Calculated properties

GGA-PBEsol gives neutral antisite Ta on the Nb sublattice in C1 N1 Nb1 Ta1 (R3m) (28-atom supercell, referenced to the pure elements) (remark: doubtful: it includes the strain energy of another functional's geometry) an energy of formation of 0.0 eV. r²SCAN predicts that a neutral missing Pd atom in As2 Ca1 Pd2 (I4/mmm) (25-atom supercell) has an average displacement of first-nearest-neighbor atoms away from the defect site of -0.105 angstrom and a maximum displacement of a host atom from its unrelaxed position of 0.125 angstrom. HSEsol predicts that a (010)-cut slab of Al1 In2 N4 Sc1 (approximately 8 Å thick, indexed in the ordered unit cell, with Sb on the outermost N sites) has a theoretical energy band gap of 1.6 eV. GGA-PBEsol gives a neutral missing C atom (site 5 of 5) in C5 Hf1 Nb2 Ta2 (Cm) (30-atom supercell) an average displacement of first-nearest-neighbor atoms away from the defect site of 0.080 angstrom and a maximum displacement of a host atom from its unrelaxed position of 0.125 angstrom. DFT-LDA predicts that a two-dimensional structure of Ga1 Se1 has an ionisation energy of 5.7 eV. PBE0@PBE predicts that the (11-20) surface of Be2 Cd1 Hg1 S4 (P3m1) (slab thickness = 5.6 Å) has an ionisation energy of 7.0 eV. rVV10 predicts that a Bi dopant on a Ge site (site 1 of 2) in Ge2 Sb2 Sn1 Te6 (Cm) (1-in-6 replacement) (remark: doubtful) has a DOS within ~0.4 eV of EF of 0.271 states/eV per atom. revPBE predicts that Ge1 Si1 Ti1 Zr1 (P2_1/m) has a DOS within ~0.2 eV of EF of 0.392 states/eV per atom. GGA-PBEsol gives Ca4 O8 Pb1 Sn1 (P2/m) a volume of 13 Å^3/atom. PBE+D3(BJ) gives a P dopant on a S site (2-fold site) in S3 Sb2 (Pnma) (with 4.17% phosphorus) a net spin magnetisation per cell of 0.998 μ_B and a maximum atom-resolved spin moment of 0.221 μ_B. PET-OMAD-S (machine-learned potential) gives rocksalt InN a GH of 99.46 GPa, a modulus of elasticity (Hill average) of 250.2 GPa, an elastic stiffness c11 of 270.4 GPa, an elastic stiffness c12 of 123.4 GPa, an elastic stiffness c44 of 121.8 GPa and an isotropic Poisson ratio (VRH) of 0.258. DFT-LDA gives Ge substituting for Al in a sheet of AlN (1 in 16) (remark: doubtful: the k-mesh, or the interpolation on it, may be too coarse) a WF of 2.7 eV. revPBE gives the (110) surface of tetragonal CrB (slab thickness = 5.1 Å) (remark: doubtful) a surface energy of 2.9 J m⁻². GGA-PBE gives the (010) surface of monoclinic HfO2 (slab thickness = 7.7 Å) an ionisation energy of 3.7 eV. GGA-PBE predicts that the (11-20) surface of Co1 Cu1 (P-6m2) (slab thickness = 6.2 Å) has a net magnetic moment μ of 0.9 μ_B/atom. GGA-PBEsol gives SnAl2O4 (Ama2) a ΔHf of -2.5 eV/atom. optB88-vdW gives the (100) surface of Co1 Ge1 Pd1 (P4/nmm) (slab thickness = 5.4 Å) a net magnetic moment μ of 0.3 μ_B/atom. HSE06@PBE gives a sheet of skippenite (Bi2Se2Te) (R-3m) (2 layers) a theoretical energy band gap of 1.2 eV. Measurements on bulk Bi2Se2Te (alloy, R-3m) find a band gap of 0.25 eV (ARPES at 10-80 K). PBE0@PBE gives the (10-10) surface of Ca2 F6 Pb1 (P-3m1) (slab thickness = 6.8 Å) a theoretical energy band gap of 6.8 eV. DFT-LDA gives the (001) surface of Ge2 Si3 (C2/m) (d_slab = 10.6 Å, hydrogen termination) an ionisation energy of 5.0 eV. GGA-PBE gives Si1 Ti1 Y1 (P4/nmm) a DOS within ~0.2 eV of EF of 0.945 states/eV per atom, a spin polarisation near the Fermi level of -10.06 % and a maximum atom-resolved spin moment of 0.238 μ_B. GGA-PBEsol predicts that the (010) surface of Si4 Ta1 W1 (Cmmm) (slab thickness = 12.0 Å) has a WF of 4.4 eV. GGA-PBE gives Cd4S3Se (P3m1) a lattice parameter a of 4.241 angstrom and a unit-cell edge length c of 13.83 angstrom. DFT-LDA predicts that the (110) surface of Ge1 O4 Si1 (C222_1) (slab thickness = 15.2 Å) has an ionisation energy of 8.6 eV.